DFT results

Compound  Space group  Case  Theory  Result  observed
VO2Br  P2_1/m, No. 11  -  r2SCAN+rVV10  density 3.85 g/cm³; energy above competing phases 7 meV/atom; cohesive energy 5.04 eV/atom  -
Bi2Ge3Se6  C2/m, No. 12  -  r2SCAN+D4  formation energy -0.3 eV/atom  -
LiMg3AlTeSe4  R-3m, No. 166  -  r2SCAN+rVV10  mean surface energy of the equilibrium shape 0.32 J/m²; share of the equilibrium shape on its main form of face 69 %; elongation of the equilibrium shape 1  -
KAg2SbS4  I-42m, No. 121  (100) facet  r2SCAN+rVV10  surface energy 0.3 J/m2  -
Al2Cr2V2O9  P-3c1, No. 165  (01-12) facet  r2SCAN  ionization potential 4.2 eV  -
AgGeH2SI3  Cc, No. 9  -  HSE06  volume 33 Å³/atom  -
Ta4V3B4C4  Immm  -  PBEsol  shear modulus 239 GPa; Young's modulus 574 GPa  -
Ni2Zn3Sn2  P63/mmc  -  r2SCAN  density 7.52 g/cm³; energy above competing phases 112 meV/atom; cohesive energy 2.97 eV/atom; states at Fermi level 0.37 per eV per atom  -
ordered Hf0.75Zr0.25O2  P-1, No. 2  -  r2SCAN  static dielectric constant 18  -
CuBeGaSeS2  Cc, No. 9  (101) facet  r2SCAN+rVV10  surface energy 0.7 J/m2  -
OsGa2  Fddd, No. 70  -  HSE06  theoretical band gap 1.3 eV  -
SrHg4In2  I4/mmm, No. 139  -  r2SCAN  density 10.07 g/cm³; cohesive energy 1.45 eV/atom; states at Fermi level 0.38 per eV per atom  -
HfW4C5  P6_3/mmc, No. 194  -  r2SCAN  magnetic moment 0.0 μB/atom  -
LiMnO2  I4_1/a, No. 88  -  r2SCAN+U  formation energy -2.1 eV/atom  LiMnO2 (Pmmn): formation enthalpy = -839.4 kJ/mol, or -2.175 eV/atom (powder, 300 K)
Sc2GaSi2  P4/mbm, No. 127  (210) facet  r2SCAN  surface energy 1.1 J/m2  -
La2NiGa2  Cmcm  -  r2SCAN  magnetic moment 0.0 μB/atom  -
SnV2Br6  P222_1, No. 17  -  r2SCAN  largest atomic moment 2.50 μB; magnetisation 0.00 T; lead of parallel spins over the best other order -93 meV per magnetic atom  -
ZnPtV2O8  C2/m, No. 12  -  r2SCAN+U  bulk modulus 89 GPa  -
Ca15Rh(O2)16  I4/mmm, No. 139  -  r2SCAN  largest atomic moment 2.09 μB; magnetisation 0.00 T; lead of parallel spins over the best other order -1 meV per magnetic atom  -
Mg8Si7PoF48  R-3, No. 148  -  r2SCAN  volume 12 Å³/atom  -
HgMo2O7  Cmc2_1, No. 36  -  HSE06  theoretical least direct gap 2.57 eV; theoretical band gap with spin-orbit coupling 2.23 eV  -
LiSbS2  Pnma, No. 62  -  r2SCAN  volume 22 Å³/atom  -
Mg2AsCl  R-3m, No. 166  -  HSE06+D3  formation energy -1.1 eV/atom  -
AuGaO2  R-3m, No. 166  -  HSEsol  formation energy -1.3 eV/atom  -